{"formula": "rhombohedral NiTe6O13", "sg": "R-3", "xc": "r²SCAN+U", "E_f [eV/atom]": -1.17, "experiment": "formation enthalpy = -2198 kJ/mol, or -1.139 eV per atom (at 298 K, by acid-solution calorimetry)"}